First-principles data

| compound | space group | case | method | remark | result | expt. |
|---|---|---|---|---|---|---|
| CrSbBi | C2/m | - | TM | doubtful: it includes the strain energy of another functional's geometry | energy of formation 0.1 eV/atom | - |
| CaHf₂Pt₃ | P4/mmm | - | DFT (r2SCAN) | - | calculated band gap 0.0 eV | - |
| Ag₂ZnSiSeTe₃ | Cm | - | DFT (PBEsol) | - | volume 28 Å³/atom | - |
| S | P3₂21 | at 1.5 GPa | MACE-MPA-0+D3(BJ) (machine-learned potential) | - | volume 23 Å³/atom | S (Fddd) at ambient pressure: volume 25.52 Å³/atom (diffraction) |
| MnNi₅ | P6̄2m | -2.25% biaxial strain in the (0001) plane | DFT (PBEsol) | - | volume 10 Å³/atom | - |
| Ba₂Au₄InSi₃ | P4̄m2 | - | HISS | - | calculated band gap 0.0 eV | - |
| ReSTe | F4̄3m | +1% biaxial strain in the (111) plane | PET-OMat-S (machine-learned potential) | - | volume 22 Å³/atom | unstrained ReSTe (F-43m): volume 21.11 Å³/atom (296 K, diffraction) |
| NiBeZn2S4 | I-42m | - | DFT (PBEsol) | - | net moment 0.2 μB/atom | - |